Calculated properties

silicon(IV) selenide [P21/c] by rev-vdW-DF2 => E_form -0.4 eV/atom [measured: SiSe2 (Ibam): formation enthalpy -180 kJ/mol (298 K, thermochemical tables)]